[PBEsol0] S2 Zr1 in R-3m, No. 166: theoretical bandgap energy = 2.21 eV; vs experimental value: S2 Zr1 (1T octahedral layered, P-3m1): band gap = 1.68 eV
[SevenNet-0 (machine-learned potential)] Cr3GeP in Cmcm (remark: without LO-TO splitting): highest phonon wavenumber at q = 0 (without LO–TO splitting) = 415 cm^-1
[r²SCAN] F6 Na1 Rb1 Rh1 in P312, No. 149: formation enthalpy = -2.39 eV per atom
[MACE-MPA-0 (machine-learned potential)] GaSn in P-6m2: formation enthalpy = 0.05 eV per atom
[rigid-ion Morse (force field)] ordered Zr0.75Ti0.25O2 in I-42m, No. 121, +1.6% (001) biaxial strain: cell volume per atom = 11.5 A^3/atom
[HSE] Co3 Ir1 Ni1 in Imm2, No. 44, -1% (010) biaxial strain: density of electronic states g(E) within roughly 0.4 eV on either side of the Fermi level = 0.416 states/eV per atom, maximum spin magnetic moment on a single atom = 2.176 μ_B
[HSE] Au2 Ba1 Ge1 in P6_3/mmc, No. 194: cell volume per atom = 26.2 A^3/atom
[r²SCAN] Al4 Nb1 Ru5 in P4/mmm, No. 123, at 6 gigapascals: density of electronic states g(E) within roughly 0.2 eV on either side of the Fermi level = 0.570 states/eV per atom
[r²SCAN] C1 Nb2 Si1 in P6_3/mmc, No. 194, +1% (0001) biaxial strain: (0001) out-of-plane strain = -1.014 %
[EAM (force field)] Al4 Pt2 Ti1 W1 in Pmm2, No. 25 (remark: without LO-TO splitting): highest phonon wavenumber at q = 0 (without LO–TO splitting) = 296 cm^-1
[r2SCAN+D3(BJ)] Hf2 Se4 Te2 Zr1 in Cm, No. 8, at 6 gigapascals: cell volume per atom = 23.8 A^3/atom
[r²SCAN] Ba1 Br1 H1 O1 in P6_3mc, No. 186, lattice fixed to that of SrHOBr: electron band mass = 0.82 m_e
[rVV10] Br1 C3 F3 N2 S3 in P2_1/m, No. 11: electron band mass = 3.08 m_e
[rev-vdW-DF2] Sn1 Te2 in P-3m1, No. 164: density of electronic states g(E) within roughly 0.2 eV on either side of the Fermi level = 0.581 states/eV per atom, avg. Fermi velocity v_F = 9.082 10⁵ m/s
[GGA-PBEsol] Eu3SnZnTe5 in R3m, +1.5% biaxial strain in the (0001) plane: maximum spin magnetic moment on a single atom = 6.856 μ_B, ΔE vs. the undeformed cell = 2.276 meV per atom, half-trace of the in-plane stress tensor (compression negative) = 0.802 GPa
[GGA-PBEsol] RuBi2 in C2/m: lowest q = 0 optical phonon frequency ν_opt (minus sign if imaginary) = 59.23 cm^-1
[GGA-PBEsol] Y2Cu2O5 in P42/m: bulk modulus B_0 = 160 GPa
[HSE] ZnPd3 in P63/mmc: theoretical bandgap energy = 0.00 eV
[r²SCAN] Al6 La1 Mn1 in P4/mmm, No. 123, spins antiparallel between neighbouring (001) planes: density of electronic states g(E) within roughly 0.4 eV on either side of the Fermi level = 0.350 states/eV per atom, maximum spin magnetic moment on a single atom = 3.044 μ_B, total energy relative to the ferromagnetically initialized calculation = 18.13 meV per Mn atom
[HSE06+D3] C1 Se2 in P4_2/mnm, No. 136: cell volume per atom = 35.7 A^3/atom
[vdW-DF-C09] Zn2ScPd3 in P4/mmm: density of electronic states g(E) within roughly 0.2 eV on either side of the Fermi level = 0.310 states/eV per atom
[HSE] C1 N2 O2 Sm2 in P-3m1, No. 164 (remark: doubtful): theoretical bandgap energy = 3.20 eV
[r²SCAN] magnetite (Fe3O4), +3% shear deformation between [110] and [001] (remark: doubtful: the cells may be in different spin or electronic states, so their differences needn't come from the stated change): density of electronic states g(E) within roughly 0.4 eV on either side of the Fermi level = 0.372 states/eV per atom, spin polarisation of the electronic states near the Fermi level = -74.00 %, ΔE vs. the undeformed cell = -1.971 meV per atom
[MS2] Fe1 V1 in P4/nmm, No. 129 (remark: doubtful): density of electronic states g(E) within roughly 0.2 eV on either side of the Fermi level = 0.559 states/eV per atom, avg. Fermi velocity v_F = 3.899 10⁵ m/s, spin polarisation of the electronic states near the Fermi level = -2.29 %, maximum spin magnetic moment on a single atom = 2.126 μ_B; vs experimental value: Fe1 V1 (CsCl type, ordered, Pm-3m): ordered moment = 1.14 μB (for Fe, approximate, derived from sublattice moments of 80% ordered sample)